| Formula | Symmetry | System | Functional | Remark | Result | experimental value |
|---|---|---|---|---|---|---|
| SrMg₂InGe | I4mm | - | SCAN | - | density of states N(E) averaged over approximately E_F ± 0.2 eV 0.262 states/eV per atom | - |
| K₂NaLiZn₂Se₄ | C222 | - | optB88-vdW | - | heat of formation -1.05 eV/atom | - |
| YZn₂ | Imma | - | DFT (PBEsol) | - | bulk modulus B_0 76 GPa | - |
| CoMn₃Ni₄ | P4/mmm | +2.4% uniaxial strain along [110] | DFT-LDA | not the ground state | net magnetic moment μ 0.89 μB per atom | - |
| AgLaZnIn₂ | I4̄m2 | - | HSE06 hybrid DFT | doubtful: it includes the strain energy of another functional's geometry | heat of formation -0.41 eV/atom | - |
| Rb₂SF₄Cl₂ | I4/mmm | on the lattice of Cs2SF4Cl2 | HSE03 | - | computed band gap 2.97 eV | - |
| RbAgAsCl₆ | C2 | - | SevenNet-l3i5 (machine-learned potential) | - | softest optical mode frequency at q = 0 (negative if unstable) 22.51 cm-1 | - |
| YbOCl | R-3m | - | r2SCAN+D3(BJ) | doubtful: two programs disagree under rVV10 | softest optical mode frequency at q = 0 (negative if unstable) 76.88 cm-1 | - |
| Ca₂Ag₃Au | R3̄m | - | r2SCAN meta-GGA | - | density of states N(E) averaged over approximately E_F ± 0.2 eV 0.556 states/eV per atom | - |
| SiO₂ | Ama2 | - | DFT (PBEsol) | - | average volume per atom 15.5 Å³/atom | SiO2 (P3221): volume 12.58 Å³/atom (298 K, diffraction) |
| B19 VPt | Pmma | +4.5% uniaxial strain along [001] | HSE06 hybrid DFT | - | average volume per atom 14.1 Å³/atom | unstrained VPt (P4/mmm): volume 14.08 Å³/atom (diffraction) |
| LaSc₃S₄ | Pm3̄m | - | MACE-MPA-0 (machine-learned potential) | - | average volume per atom 20.3 Å³/atom | - |
| ordered Sc₀.₇₅In₀.₂₅N | Cmmm | - | HSE12s | - | computed smallest direct gap 2.051 eV | - |
| YNbS4 | C2/c | - | r2SCAN meta-GGA | - | ρ 3.951 g/cc; mean nearest-neighbor separation 2.443 Å; lattice constant a 7.870 Å; b lattice parameter 13.49 Å; c-axis length 6.138 Å; β angle of the conventional unit cell 126.9 ° | - |
| Ru3Pt2Ni | P4/mmm | +0.75% biaxial strain in the (100) plane | optB86b-vdW | - | average volume per atom 13.8 Å³/atom | - |
| LuNbO₄ | I4₁/amd | at 6 GPa | DFT (PBEsol) | - | softest optical mode frequency at q = 0 (negative if unstable) 10.19 cm-1; direction-averaged optical dielectric constant 4.285; n_∞ (orientational average) 2.070; birefringence Δn (n_e − n_o) 0.157 | - |